Simulation summary

PBE gives Sn2GeSi (C2/m) (biaxially strained by +4.5% in the (100) plane) an average volume per atom of 30.7 A^3/atom.
r2SCAN gives InSbTeSe (Ima2) an average volume per atom of 31.8 A^3/atom.
optB86b-vdW gives the manganese nickel chloride MnNiCl4 (P4/nbm) an electronic DOS in a window of about ±0.4 eV centered on the Fermi energy of 0.497 states/eV per atom, a degree of spin polarisation around EF of 98.42 % and a maximum site-projected spin moment of 4.342 Bohr magnetons.
SevenNet-l3i5 (machine-learned potential) gives the gallium aluminum nitride Ga5AlN6 (Cm) an elastic-constant Debye temperature TD of 616.2 K.
r2SCAN+D3(BJ) predicts that the cadmium tin oxide CdSnO2 (P4mm) (at a pressure of 1 GPa) has a min. optical phonon freq. at Γ (imag. as negative) of 115.2 cm⁻¹.
MACE-MPA-0 (machine-learned potential) predicts that MgAl3 intermetallic (Cmmm) (biaxially strained by +3% in the (001) plane) has a min. optical phonon freq. at Γ (imag. as negative) of 75.01 cm⁻¹.
PBEsol gives the indium aluminum nitride In3AlN4 (C2/m) an average volume per atom of 11.6 A^3/atom.
In the lab, PtSi (Pnma) shows a formation enthalpy of -120 kJ/mol (298.15 K). r2SCAN predicts that the platinum silicide PtSi (F-43m) has a ΔHf of -0.42 eV atom⁻¹.
SevenNet-0 (machine-learned potential) gives Pb2SSeTe2 (C2/m) an average volume per atom of 37.7 A^3/atom.
In the lab, YTaO4 (P2/c) at ambient pressure shows a volume of 12.25 Å³/atom (diffraction). PBEsol gives the yttrium tantalum oxide YTaO4 (P-4m2) (at a pressure of 4 GPa) an average volume per atom of 11.0 A^3/atom.
rev-vdW-DF2 predicts that the tantalum arsenide TaAs2 (I4/mmm) has a ΔHf of -0.20 eV atom⁻¹.
optB88-vdW gives InGa3P3Sb (Pmm2) (under uniaxial strain of -1.2% in the [100] direction) an average volume per atom of 24.5 A^3/atom.
PBEsol predicts that CoNi2Pd intermetallic (P3m1) has a ΔHf of 0.09 eV atom⁻¹.
rVV10 gives ZrHf2SSe5 (P3m1) (+1% uniaxial strain along [0001]) a min. optical phonon freq. at Γ (imag. as negative) of 16.99 cm⁻¹.
HSE06@PBE gives InGaAl2O6 (R32) (R32 order with 100% unlike pairs) a theoretical band-gap energy of 4.63 eV.
In the lab, CrF3 (rhombohedral VF3 type, R-3c) shows an ordered moment of 3 μB (for Cr, neutron diffraction). HSE06 gives the chromium fluoride CrF3 (R-3c) (ferromagnetic order) a maximum site-projected spin moment of 2.399 Bohr magnetons.